Computed values

| compound | functional | volume [Å³ per atom] | measured |
|---|---|---|---|
| half-Heusler TiPtSn | HSE03 | 19.6 | volume 19.48 Å³/atom (diffraction) |